1. PbAl2HfO6 (I-42m, No. 121): PBE (remark: doubtful: it includes the strain energy of another functional's geometry) formation energy from the elements -2.57 eV per atom
2. AgInCl4 (C2/m, No. 12): LDA (remark: without LO-TO splitting) highest optical phonon frequency at Γ 293 cm^-1
3. Mg3ZnO4 (C2/c, No. 15): PBE relative energy vs. the C2/m ordering with 42% heteroatomic pairs 0.000 meV/atom
4. Sn2SSe (R-3m), on the lattice of Pb2SSe: PBEsol C44 37.90 GPa, ν_VRH 0.220, longitudinal sound velocity v_l (polycrystalline) 3.834 km s⁻¹, speed of sound (shear waves, polycrystal) 2.298 km s⁻¹, Debye temperature from elastic constants 252.2 K
5. Si2GeO6 (C2), -1% uniaxial strain along [010]: HSE06@PBE calculated band gap E_g 6.59 eV
6. SnGeSe2, 2D sheet: PBEsol (remark: doubtful: the k-points may have missed a band edge, or a crossing of bands) ionisation energy 4.77 eV
7. MoSSe (P63mc): PBE0@PBE calculated band gap E_g 1.77 eV [observed: MoSSe (P3m1): band gap 1.96 eV (film, 1 layer, 13 K, scanning tunnelling spectroscopy)]
8. AgBiO2 (P4mm, No. 99): PBE+D4+U cell volume per atom 15.0 Å³ per atom
9. NaCl-type CdTe: optB88-vdW density of states within about 0.2 eV of the Fermi energy 0.462 states/eV per atom, mean magnitude of the group velocity on the Fermi surface 5.400 10⁵ m/s
10. Co2PdPtCu4 (P4mm, No. 99): PBEsol magnetic moment 0.49 μB/atom
11. GaB2N3 (R32, No. 155): LDA (remark: doubtful) harmonic mean of the directional hole effective masses 0.896 m₀
12. CuPt-ordered In2PAs: MACE-MPA-0 (machine-learned potential) cell volume per atom 28.1 Å³ per atom
13. TiSi2O6 (C222, No. 21): LDA formation energy from the elements -3.17 eV per atom
14. Cu5S3Se2 (R3m, No. 160): PET-OMat-S (machine-learned potential) cell volume per atom 18.8 Å³ per atom
15. Ga2TeSe, 2D sheet: r2SCAN in-plane ⟨Y_2D⟩ 68.46 N/m
16. wurtzite CdSe (P63mc, No. 186): TPSS cell volume per atom 29.8 Å³ per atom [observed: volume 28.05 Å³/atom (diffraction)]